Formula, Space group, System, Functional, Remark, Volume per atom [Å^3/atom], experimental value
AuC4N3, "Ima2, orthorhombic", -, r²SCAN+D3(BJ), doubtful: it relaxed to a cell whose proportions differ from the given one's by over 8%, 15, -
LaPt4Al3, "R-3m, rhombohedral", +2.25% biaxial strain parallel to (11-20), DFT (PBEsol), -, 18, -
RbScZnBrCl5, P1, -, SevenNet-l3i5+D3(BJ) (machine-learned potential), -, 29, -
BaCuCrAs2, "I-4m2, tetragonal", -, SevenNet-l3i5 (machine-learned potential), -, 22, -
SbNTe, "P21/c, monoclinic", -, optB88-vdW, doubtful: the cell isn't fully relaxed, 35, -
Pt4S3Se2Te3, "P3m1, trigonal", -, optB88-vdW, -, 23, -
ZrSnTi2Te8, "C2/m, monoclinic", -, rVV10, -, 31, -
GeNbSi2C3Sn, "Cm, monoclinic", -, DFT (PBEsol), -, 15, -
MgCdZn3S5, "R3m, rhombohedral", +2% axial strain in the [1-100] direction, MACE-MPA-0 (machine-learned potential), -, 22, -
Au2Al3, "P-3m1, trigonal", -, r²SCAN+D3(BJ), -, 17, -
MgZr3, I4/mmm, -1.5% biaxial strain in the (001) plane, EAM (force field), -, 22, -
Sc3InGaN5, "Imm2, orthorhombic", -, DFT (PBEsol), -, 11, -
Te2O2SeS, "Pm, monoclinic", -, MACE-MPA-0+D3(BJ) (machine-learned potential), -, 21, -
Ta2WNbC4, Cmmm, -, MACE-MPA-0 (machine-learned potential), -, 11, -
TiSiO4, "P2/c, monoclinic", -, BEEF-vdW, -, 9, -
KTlO2, "P-3m1, trigonal", -, PET-MAD-S 1.6 (machine-learned potential), -, 16, -
Se5S3, "P1, triclinic", -, HSE06+D3, -, 30, -
Rb2SnAs2, "Ibam, orthorhombic", -, r²SCAN+rVV10, -, 36, volume 36.15 Å³/atom (diffraction)
rocksalt GaAs, "Fm-3m, cubic", -, HISS, -, 19, GaAs (F-43m): volume 22.59 Å³/atom (diffraction)
Cd2Zn3S2Se3, "Imm2, orthorhombic", -, MACE-MPA-0 (machine-learned potential), -, 25, -
Mg3ZnO4, P4/mmm, -, DFT (PBEsol), -, 9, -
Lu2PbI2, "R-3m, rhombohedral", -2.25% biaxial strain parallel to (0001), rVV10, -, 34, -
Ni5Pb, "R32, rhombohedral", -, DFT (PBEsol), -, 12, -
GdAgO2, "R-3m, rhombohedral", -, hybrid DFT (HSE06), -, 17, -
BaO, "P63/mmc, hexagonal", -, PET-OMAD-S+D3(BJ) (machine-learned potential), -, 24, -
NaAgS, P63/mmc, -, DFT-LDA, -, 19, -
Hf3In3Al2, P-62m, -, DFT (PBEsol), -, 20, -
fluorite-type GeO2, -, -, rigid-ion Morse (force field), -, 9, GeO2 (P42/mnm): volume 9.26 Å³/atom (diffraction)
Ga2AlBAs4, "R3m, rhombohedral", -, hybrid DFT (HSE06), -, 21, -
AgBrCl, "P21/m, monoclinic", -, r²SCAN+D3(BJ), -, 26, -
Na2BiOF5, "I4mm, tetragonal", -, DFT-LDA, -, 15, -
Ta3MoSnP3, "Amm2, orthorhombic", -, DFT (r2SCAN), -, 17, -